First-principles data

formula & symmetry & system & observed & functional & remark & mean atomic volume [Å3/atom] \\
\hline
IrPtGeSi & Pm & +1% biaxial strain in the (010) plane & - & PBE & - & 15.8 \\
Nb2O5 & Pmm2 & biaxial ε∥ = +1.6%, (010) plane & unstrained Nb2O5 (C2/c): volume = 11.91 Å³/atom (diffraction) & PET-OMat-S (machine-learned potential) & - & 13.3 \\
Ge3Si5 & Cmm2 & at 4 GPa & - & PBE & - & 20.7 \\
ordered CuSn0.5Ge0.5O3 & R3 & - & - & PBE & - & 11.0 \\
L11 PtCo & - & - & PtCo (P4/mmm): volume = 13.34 Å³/atom (diffraction) & PBEsol & - & 13.0 \\
RhCu3 & Cmmm & -1.5% biaxial strain in the (001) plane & - & PBE & - & 12.4 \\
wurtzite InAs & P6_3mc & biaxial ε∥ = +0.5%, (11-20) plane & unstrained InAs (F-43m): volume = 27.79 Å³/atom (diffraction) & GFN1-xTB (tight binding) & - & 28.2 \\
diamond-cubic Ge & - & - & volume = 22.64 Å³/atom (298 K, diffraction) & r2SCAN & - & 22.9 \\
ordered Ge0.5Si0.5O2 & P2_1/c & +0.75% axial strain in the [001] direction & - & rigid-ion Morse (force field) & - & 8.9 \\
Pd4PtFeMn2 & Pmm2 & - & - & r2SCAN & not the ground state & 14.7 \\
BaSrTi2O6 & Fm-3m & - & - & PW91 & - & 12.6 \\
MgO & R-3m & - & MgO (Fm-3m): volume = 9.33 Å³/atom (diffraction) & PBEsol & - & 9.4 \\